DFT results

Q: What does MACE-MPA-0 (machine-learned potential) give for SrCu₂SiS₄ (space group I-42m, no. 121) (remark: doubtful: it relaxed to a cell whose proportions differ from the given one's by over 8%)?
A: The volume is 20.6 Å³/atom.

Q: What does r²SCAN give for Y₂ZrP₃ (space group I4/mmm, no. 139)?
A: The volume is 21.2 Å³/atom.

Q: What does AM05 give for Ti2TaW3 (space group Cmmm)?
A: The volume is 15.8 Å³/atom.

Q: What does PBEsol give for AlBNP (space group P3m1, no. 156) (-3% axial strain in the [1-100] direction)?
A: The volume is 11.2 Å³/atom.

Task: estimate the LDA result for ordered Ga₀.₈Al₀.₂Sb (space group I-4, no. 82).
Answer: volume 28.0 Å³/atom

Q: What does r2SCAN+D3(BJ) give for V2S5 (space group P21/m) (+1% biaxial strain in the (001) plane)?
A: The volume is 20.3 Å³/atom.

Q: What does PET-OMAD-S+D3(BJ) (machine-learned potential) give for Cl₃F (space group Cmc2₁, no. 36) (at 2 GPa)?
A: The volume is 19.5 Å³/atom.

Q: What does HSE06 give for SrNiCu2 (space group R3m)?
A: The volume is 19.6 Å³/atom.

Q: What does HSE06 give for Li2AlIrO4 (space group P2/m)?
A: The volume is 8.9 Å³/atom.

Task: estimate the PBEsol result for Ga₂AlBN₄ (space group P-42m, no. 111).
Answer: volume 9.6 Å³/atom

Task: estimate the r2SCAN+SOC result for Ti₂W (space group I4/mmm, no. 139) (-3% isotropic strain within the (001) plane).
Answer: volume 16.1 Å³/atom

Task: estimate the HSE12 result for MnPd₅P (space group P4/mmm, no. 123).
Answer: volume 15.0 Å³/atom

Task: estimate the HSE06 result for TiVW₂N₂ (space group Imm2, no. 44).
Answer: volume 11.3 Å³/atom

Q: What does LDA give for ZrPtGa (space group P6₃/mmc, no. 194) (+1.5% axial strain in the [11-20] direction)?
A: The volume is 16.5 Å³/atom.

Q: What does r²SCAN give for Na₂YScS₄ (space group P2/m, no. 10)?
A: The volume is 21.4 Å³/atom.

Q: What does r²SCAN give for Ca₂MgTe₃ (space group Cmcm, no. 63)?
A: The volume is 37.1 Å³/atom.

Task: estimate the PET-OMat-S (machine-learned potential) result for HfTi2NbN4 (space group Pmm2).
Answer: volume 10.5 Å³/atom

Task: estimate the Stillinger-Weber (force field) result for CdHg4Se2STe2 (space group Cm).
Answer: volume 29.6 Å³/atom

Task: estimate the PBEsol result for Al7NAs6 (space group R3).
Answer: volume 20.4 Å³/atom

Task: estimate the r²SCAN result for In₂AlAs₃ (space group C222₁, no. 20).
Answer: volume 26.4 Å³/atom

In the lab, Nb (Im-3m) shows a volume of 18.07 Å³/atom (diffraction).
Task: estimate the OFR2 result for Nb (space group Fd-3m).
Answer: volume 18.4 Å³/atom

Task: estimate the PBEsol result for Rh₅Zn (space group P4/mmm, no. 123) (+2.4% isotropic strain within the (001) plane).
Answer: volume 13.7 Å³/atom

Task: estimate the HSE06 result for CdAl₄P₄Se (space group R3m, no. 160).
Answer: volume 21.8 Å³/atom

Q: What does PET-OMAD-S (machine-learned potential) give for ScAg₂Zn (space group Fm-3m, no. 225)?
A: The volume is 16.9 Å³/atom.